First-principles data

Cd5SSe3Te [R3m, No. 160] by PET-OMat-S (machine-learned potential) (remark: without LO-TO splitting) -> top optical phonon 198 cm⁻¹
Cd4S2SeTe [P3m1, No. 156], -3% [0001] uniaxial strain by MACE-MPA-0 (machine-learned potential) (remark: without LO-TO splitting) -> top optical phonon 266 cm⁻¹
Si2GeSn [Pmm2, No. 25], +1.5% (001) biaxial strain by PET-OMAD-S (machine-learned potential) (remark: without LO-TO splitting) -> top optical phonon 437 cm⁻¹
Co7Al [Fm-3m, No. 225] by GGA-PBEsol (remark: without LO-TO splitting) -> top optical phonon 390 cm⁻¹
NbZn2 [I4/mmm] by LDA (remark: without LO-TO splitting) -> top optical phonon 235 cm⁻¹
CoCu2 [P-3m1] by EAM (force field) (remark: without LO-TO splitting) -> top optical phonon 255 cm⁻¹
K2Al2O2TeS [Pmm2] by SevenNet-0 (machine-learned potential) (remark: without LO-TO splitting) -> top optical phonon 591 cm⁻¹
α-NbO2 by HSE (remark: without LO-TO splitting) -> top optical phonon 835 cm⁻¹
Au2AgCo2Zn2 [C2/m, No. 12] by PET-OMat-S (machine-learned potential) (remark: without LO-TO splitting) -> top optical phonon 225 cm⁻¹
Ti3V3MoMn [R-3, No. 148] by MACE-MPA-0 (machine-learned potential) (remark: without LO-TO splitting) -> top optical phonon 271 cm⁻¹
C12H18Cd2Cl4N6Se2 [P-1, No. 2] by rVV10 (remark: without LO-TO splitting) -> top optical phonon 3331 cm⁻¹
P2Ir2O7 [Fd-3m, No. 227] by MACE-MPA-0 (machine-learned potential) (remark: without LO-TO splitting) -> top optical phonon 744 cm⁻¹
WGeO4 [P-421m, No. 113] by MACE-MPA-0 (machine-learned potential) (remark: without LO-TO splitting) -> top optical phonon 638 cm⁻¹
Ga3Al2N3P2 [Cm, No. 8] by PET-OMat-S (machine-learned potential) (remark: without LO-TO splitting) -> top optical phonon 655 cm⁻¹
MnZnB [Cmmm] by GGA-PBEsol (remark: without LO-TO splitting) -> top optical phonon 928 cm⁻¹
Au3Ag6In2 [C2/m, No. 12] by MACE-MPA-0 (machine-learned potential) (remark: without LO-TO splitting) -> top optical phonon 133 cm⁻¹
NbW6Al [R-3m] by HSE (remark: without LO-TO splitting) -> top optical phonon 317 cm⁻¹
C10H6O6 [C2/c, No. 15], P = 6 GPa by PET-OMAD-S+D3(BJ) (machine-learned potential) (remark: without LO-TO splitting) -> top optical phonon 3259 cm⁻¹
TiVPd10 [C2/m] by PET-OMat-S (machine-learned potential) (remark: without LO-TO splitting) -> top optical phonon 230 cm⁻¹
UMo4C4 [I4/m, No. 87] by r²SCAN (remark: without LO-TO splitting) -> top optical phonon 686 cm⁻¹
V9Re4 [R-3m, No. 166] by GGA-PBEsol (remark: without LO-TO splitting) -> top optical phonon 439 cm⁻¹
Mg2ZrGeO6 [R3, No. 146] by MACE-MPA-0 (machine-learned potential) (remark: without LO-TO splitting) -> top optical phonon 704 cm⁻¹
Na5AuCl4 [C2/m, No. 12] by PET-OMAD-S+D3(BJ) (machine-learned potential) (remark: without LO-TO splitting) -> top optical phonon 220 cm⁻¹
MgCdZn2S4 [I-42m, No. 121] by PET-OMAD-S (machine-learned potential) (remark: without LO-TO splitting) -> top optical phonon 368 cm⁻¹
CO2 [R-3c, No. 167], P = 4 GPa by r2SCAN+D3(BJ) (remark: without LO-TO splitting) -> top optical phonon 2431 cm⁻¹ [measured: CO2 (alpha-CO2 (cubic), Pa-3): highest zone-centre phonon 2344 cm⁻¹ (film, 65 K, infrared transmission spectroscopy)]
Te3MoO12 [Pmmm, No. 47] by MACE-MPA-0 (machine-learned potential) (remark: without LO-TO splitting) -> top optical phonon 844 cm⁻¹
Al7P4As3 [R3m, No. 160] by MACE-MPA-0 (machine-learned potential) (remark: without LO-TO splitting) -> top optical phonon 437 cm⁻¹
LaZr2Sn [Cmcm, No. 63] by MACE-MPA-0 (machine-learned potential) (remark: without LO-TO splitting) -> top optical phonon 167 cm⁻¹
NaScS2 [R-3m, No. 166] by GGA-PBEsol (remark: without LO-TO splitting) -> top optical phonon 340 cm⁻¹
antifluorite Mg2Sn [Fm-3m] by GGA-PBEsol (remark: without LO-TO splitting) -> top optical phonon 217 cm⁻¹ [measured: highest zone-centre phonon 221 cm⁻¹ (antifluorite, ceramic, 300 K, Raman spectroscopy)]
YNbS4 [I41/a, No. 88] by MACE-MPA-0+D3(BJ) (machine-learned potential) (remark: without LO-TO splitting) -> top optical phonon 361 cm⁻¹
Na3VSSe3 [R3m, No. 160] by PET-OMat-S+D3(BJ) (machine-learned potential) (remark: without LO-TO splitting) -> top optical phonon 465 cm⁻¹